First-principles data

MoSTe (space group P3m1, no. 156)
functional: LAK
density of states within about 0.4 eV of the Fermi energy: 0.112 states/eV per atom

BaSrHgAs$_{2}$ (space group P3m1, no. 156)
functional: GGA-PBE
remark: doubtful
density of states within about 0.2 eV of the Fermi energy: 0.100 states/eV per atom

cubic Heusler Ni$_{2}$MnGa, +1.5% (111) biaxial strain
functional: MACE-MPA-0 (machine-learned potential)
average volume per atom: 12.6 Å^3/atom

Mo2Se3Te (space group P3m1), +0.8% biaxial strain in the (0001) plane
functional: PET-MAD-S 1.6+D3(BJ) (machine-learned potential)
average volume per atom: 22.1 Å^3/atom

InNbS$_{4}$ (space group R$\bar{3}$m, no. 166), pressurized to 20 GPa
functional: PET-OMat-S (machine-learned potential)
average volume per atom: 15.9 Å^3/atom

NbWS4, sheet
functional: GFN1-xTB (tight binding)
density of states within about 0.2 eV of the Fermi energy: 0.784 states/eV per atom

PtPdSi$_{2}$ (space group P2$_{1}$/m, no. 11)
functional: MACE-MPA-0 (machine-learned potential)
heat of formation: -0.63 eV atom⁻¹

CdHgSe2 (space group R3m)
functional: PET-MAD-S 1.6 (machine-learned potential)
elastic Debye temperature θ$_{D}$: 156.9 K

ScZn2Ge (space group P4/mmm)
functional: SevenNet-0 (machine-learned potential)
average volume per atom: 16.9 Å^3/atom

HZO (space group P$\bar{4}$m2, no. 115)
functional: HSE06@PBE
calculated minimum direct energy gap: 6.402 eV

half-Heusler YNiBi (space group F$\bar{4}$3m, no. 216), -1.5% (001) biaxial strain
functional: GGA-PBEsol
average volume per atom: 21.3 Å^3/atom

Rh$_{2}$Cu (space group I4/mcm, no. 140)
functional: GGA-PBE
density ρ: 10.74 g/cc
mean nearest-neighbour distance: 2.453 Å
length of lattice vector a: 6.026 Å
unit-cell edge length c: 4.587 Å
average nearest-neighbor distance at the 5-coordinate Rh site: 2.562 Å

Mg$_{2}$CdZn$_{3}$O$_{6}$ (space group P3m1, no. 156)
functional: mBJ
conduction-band effective mass: 0.56 mₑ

AuIn$_{2}$ (space group P$\bar{3}$m1, no. 164)
functional: PET-OMat-S (machine-learned potential)
remark: doubtful: it relaxed to a cell whose proportions differ from the given one's by over 8%
G$_{Hill}$: 6.93 GPa
E$_{VRH}$: 19.62 GPa
elastic constant C$_{11}$: 43.66 GPa
elastic constant C$_{12}$: 34.43 GPa
elastic constant C$_{13}$: 28.34 GPa
elastic constant C$_{33}$: 96.48 GPa

Au (space group Fm-3m)
functional: MACE-MPA-0 (machine-learned potential)
average volume per atom: 18.1 Å^3/atom
experiment: volume = 16.88 Å³/atom (293 K, diffraction)

ScInAl$_{2}$O$_{6}$ (space group R3, no. 146)
functional: SevenNet-0 (machine-learned potential)
elastic constant C$_{44}$: 80.57 GPa
ν$_{H}$: 0.284
polycrystalline longitudinal sound velocity: 7.573 km s⁻¹
polycrystalline shear wave velocity: 4.161 km s⁻¹
elastic Debye temperature θ$_{D}$: 634.4 K

Ge$_{3}$Si$_{3}$N$_{8}$ (space group C2, no. 5), -1% uniaxial strain parallel to [100]
functional: GGA-PBE
remark: doubtful
hole effective mass m$_{h}$* harmonically averaged over directions: 1.401 mₑ

niobium diselenide, sheet, in-plane strain: -1.5%, biaxial
functional: MACE-MPA-0 (machine-learned potential)
softest optical mode frequency at q = 0 (negative if unstable): 118.0 cm-1

Cu$_{2}$Al$_{2}$Se$_{3}$Te (space group C2, no. 5)
functional: LDA
calculated E$_{g}$: 0.67 eV

WMo$_{3}$S$_{8}$ (space group Imm2, no. 44), -0.5% (010) biaxial strain
functional: GFN1-xTB (tight binding)
remark: doubtful: it relaxed to a cell whose proportions differ from the given one's by over 8%
average volume per atom: 17.4 Å^3/atom

PtSn4-type IrSn$_{4}$
functional: LAK
remark: doubtful: it includes the strain energy of another functional's geometry
heat of formation: -0.01 eV atom⁻¹

CuIn$_{5}$O$_{8}$ (space group F$\bar{4}$3m, no. 216), +1.5% axial strain along [001] at fixed cross-section
functional: r²SCAN
density of states within about 0.4 eV of the Fermi energy: 0.208 states/eV per atom
energy difference ΔE with respect to the unstrained lattice: 1.503 meV per atom
axial stress under uniaxial loading (tensile positive): 2.819 GPa

TiSnSe$_{4}$ (space group P$\bar{3}$m1, no. 164), +1% (0001) biaxial strain
functional: LDA
density of states within about 0.2 eV of the Fermi energy: 0.230 states/eV per atom
energy difference ΔE with respect to the unstrained lattice: 1.933 meV per atom
average in-plane stress (σ$_{xx}$ + σ$_{yy}$)/2 (tensile > 0): 1.314 GPa

Hf3ZrO8 (space group P-4m2)
functional: RPBE
average volume per atom: 11.7 Å^3/atom

InBr (space group Pm-3m)
functional: GGA-PBEsol
ν$_{H}$: 0.356
polycrystalline longitudinal sound velocity: 2.671 km s⁻¹
polycrystalline shear wave velocity: 1.265 km s⁻¹
elastic Debye temperature θ$_{D}$: 138.0 K

In$_{8}$Se$_{5}$S$_{3}$ (space group Pm, no. 6)
functional: PBE+D3(BJ)
conduction-band effective mass: 0.10 mₑ

alpha-silicon nitride, +1.2% uniaxial strain parallel to [0001]
functional: GFN1-xTB (tight binding)
conduction-band effective mass: 0.94 mₑ
experiment: Si3N4 (amorphous): electron mass = 0.5 m_e (film, approximate value)

MnFe (space group Pm$\bar{3}$m, no. 221)
functional: PET-OMat-S (machine-learned potential)
average volume per atom: 11.1 Å^3/atom

Na3NbO8 (space group I-42m)
functional: r²SCAN+D3(BJ)
calculated E$_{g}$: 3.25 eV

Ba$_{2}$BiNbO$_{6}$ (space group P4/mmm, no. 123)
functional: GGA-PBE
heat of formation: -2.49 eV atom⁻¹

Bi$_{3}$Sb$_{5}$ (space group R3m, no. 160)
functional: GGA-PBE
softest optical mode frequency at q = 0 (negative if unstable): 34.15 cm-1

TaTiN2 (space group Imm2)
functional: MACE-MPA-0 (machine-learned potential)
heat of formation: -1.28 eV atom⁻¹